{"compound": "tetragonal CsAuI3 perovskite", "method": "vdW-DF2", "volume [Å^3/atom]": 46.8, "experiment": "volume 41.49 Å³/atom (297 K, diffraction)"}
{"compound": "Ni3TeO6", "space_group": "R3", "method": "r²SCAN", "volume [Å^3/atom]": 10.3, "experiment": "volume 10.34 Å³/atom (diffraction)"}
{"compound": "EuCd2P2", "space_group": "P-3m1", "method": "B3LYP", "volume [Å^3/atom]": 24.8}
{"compound": "magnesite (MgCO3)", "space_group": "R-3c", "method": "PET-OMATPES (a learned potential that was trained on r2SCAN), at its own relaxed structure and not DFT's", "volume [Å^3/atom]": 9.3, "experiment": "volume 9.30 Å³/atom (diffraction)"}
{"compound": "monoclinic sodium aluminum hexafluoride", "method": "PET-OMat (a learned potential that was trained on PBE), at its own relaxed structure and not DFT's", "volume [Å^3/atom]": 12.2, "experiment": "volume 11.72 Å³/atom (diffraction)"}
{"compound": "ZrPd", "space_group": "Cmcm", "method": "BEEF-vdW", "volume [Å^3/atom]": 19.4}
{"compound": "hexagonal Sc3In", "space_group": "P63/mmc", "method": "LAK", "volume [Å^3/atom]": 24.1, "experiment": "volume 23.13 Å³/atom (diffraction)"}
{"compound": "Ba2ZnWO6 (barium zinc tungstate)", "space_group": "Fm-3m", "method": "r2SCANh", "volume [Å^3/atom]": 13.3, "experiment": "volume 13.37 Å³/atom (diffraction)"}
{"compound": "Tl2SnS3", "space_group": "C2/m", "method": "RPBE", "volume [Å^3/atom]": 39.2, "experiment": "volume 27.15 Å³/atom (diffraction)"}
{"compound": "corundum (aluminum(III) oxide)", "system": "at the r2SCAN geometry", "method": "AFQMC", "remark": "in a supercell of 10 atoms, carried to the infinite crystal by the RPA", "volume [Å^3/atom]": 8.6, "experiment": "volume 8.47 Å³/atom (diffraction)"}
{"compound": "C15 HfMo2", "method": "MACE-MPA-0 (a learned potential that was trained on PBE), at its own relaxed structure and not DFT's", "volume [Å^3/atom]": 17.9, "experiment": "volume 18.13 Å³/atom (diffraction)"}
{"compound": "NaB15", "space_group": "Imma", "method": "BLYP", "volume [Å^3/atom]": 8.1, "experiment": "volume 7.92 Å³/atom (diffraction)"}